How well do first-principles methods describe YbFe4Ge2 (P42/mnm)?

Volume: calculated: GGA-PBEsol 13.45 Å³/atom; r²SCAN 15.15 Å³/atom; PET-OMat-S (machine-learned potential) 13.76 Å³/atom; SevenNet-l3i5 (machine-learned potential) 14.47 Å³/atom | lab: 14.47 Å³/atom (diffraction)
Lattice constant c: calculated: GGA-PBEsol 3.776 Å | lab: 3.876 Å (diffraction)
Lattice constant a: calculated: GGA-PBEsol 7.062 Å | lab: 7.228 Å (diffraction)